Calculated properties

[r²SCAN] AsOsSb in No. 10: B0 = 154 GPa
[r²SCAN] LaRh2P2 in P4/nmm: B0 = 162 GPa
[r²SCAN+rVV10] UO2F2 in R-3m: B0 = 43 GPa
[r²SCAN+rVV10] AgAuIn2Se4 in Pc: B0 = 37 GPa
[r²SCAN+rVV10] CsNaBiSb in P212121: B0 = 14 GPa
[r²SCAN] B2Ni2Th in No. 15, nonmagnetic calculation: B0 = 181 GPa
[r²SCAN] AlB2-type B2Mg: B0 = 153 GPa [observed: bulk modulus = 155 GPa (hexagonal B2Mg (AlB2 type), powder, 300 K, synchrotron x-ray diffraction in diamond anvil cell)]
[r²SCAN+rVV10] Ca2O3Pb in No. 11: B0 = 72 GPa
[r²SCAN] SrIr2Ga2 in I4/mmm: B0 = 126 GPa
[r²SCAN] NaCl-type LaN: B0 = 132 GPa [observed: bulk modulus = 135 GPa (rocksalt (B1), powder, 300 K, high-pressure XRD)]
[PBE] zircon-type AsEuO4: B0 = 99 GPa
[r²SCAN] Ir2MnZr in No. 123: B0 = 210 GPa
[r²SCAN] BGe2Ti3V3 in No. 189, nonmagnetic calculation: B0 = 171 GPa
[PBE] Be4N3Ni2 in No. 164: B0 = 188 GPa
[r²SCAN] Al3CoEuSi in No. 63: B0 = 88 GPa
[r²SCAN] Cl7Gd2Rb in No. 65: B0 = 32 GPa
[r²SCAN] LaGdAu in Amm2: B0 = 54 GPa
[r²SCAN] Ca2In in No. 62: B0 = 30 GPa
[r²SCAN] Al3LaNi in No. 107: B0 = 90 GPa
[PBE] FeIr4Ru3 in No. 65, nonmagnetic calculation: B0 = 328 GPa
[PBE] Ce2OsIr3Si4 in P-4m2: B0 = 162 GPa
[PBE] BHZr in No. 63: B0 = 171 GPa
[r²SCAN] BMo3 in No. 182: B0 = 261 GPa
[r²SCAN] BCuV in No. 62, nonmagnetic calculation: B0 = 243 GPa
[r²SCAN+rVV10] NaO6RbSb2 in No. 162: B0 = 57 GPa
[r²SCAN] Al2Ni5Zn in No. 25: B0 = 187 GPa
[r²SCAN] Nd2Os3Si3 in P4/nmm, no spin: B0 = 110 GPa
[r²SCAN+rVV10] beta-HfS3Sr: B0 = 81 GPa
[PBE] HfRu2Ta in No. 225, nonmagnetic calculation: B0 = 223 GPa
[r²SCAN] GdTi6Sn4 in R-3m: B0 = 100 GPa
[r²SCAN] Ga8Hf2Ni in No. 123: B0 = 112 GPa
[r²SCAN+rVV10] KNaCu2O4 in P21/m: B0 = 47 GPa